[HSE] monoclinic Ag2ZnSiSe2Te2 (space group #5) (remark: doubtful): hole mass (harmonic mean over directions) = 0.317 m_e
[LDA] rhombohedral Na2PdBr6 (space group #148): shear modulus (Hill average) = 10.00 GPa, Young's modulus (Hill average) = 26.89 GPa, elastic constant C11 = 43.27 GPa, elastic constant C12 = 21.22 GPa, elastic constant C13 = 23.82 GPa
[r2SCAN+D3(BJ)] orthorhombic C2Cl4N3P (space group #63), -0.75% (010) biaxial strain: calculated smallest direct gap = 3.977 eV
[LDA] cubic NbRuCoIr (space group #216): net moment = 0.3 μB per atom
[SevenNet-l3i5 (machine-learned potential)] monoclinic La2TaNbO8 (space group #5), (100)-plane biaxial strain: -2.25%, cell clamped out of plane: energy relative to the unstrained cell = 12.07 meV/atom, mean in-plane stress, positive in tension = -6.505 GPa
[LDA] triclinic C26H26Br2N2Te3 (space group #2): mean electron mass = 1.52 electron masses
[HSE] tetragonal Rb2SiH5F (space group #107): lattice constant a = 5.793 Å, lattice constant c = 8.340 Å, density = 2.646 g/cm³, mean distance to the nearest neighbour = 1.902 Å
[r²SCAN] orthorhombic LaSO (space group #64), (010)-plane biaxial strain: -3.6%, cell clamped out of plane: calculated smallest direct gap = 2.485 eV
[GGA-PBEsol] Ti2CrPt9 (space group P4/mmm), -2% biaxial strain in the (110) plane: volume = 14 Å³ per atom
[N12] orthorhombic PdNiCuSn (space group #47): energy of formation = -0.4 eV per atom
[GLLB-SC] Cd4HgZnTe6 (space group P3m1), +2% uniaxial strain along [0001]: calculated smallest direct gap = 0.638 eV
[HSE] rhombohedral NaInO2 (space group #166): calculated smallest direct gap = 3.659 eV [expt.: band gap 3.9 eV (rhombohedral delafossite, powder, diffuse reflectance spectroscopy)]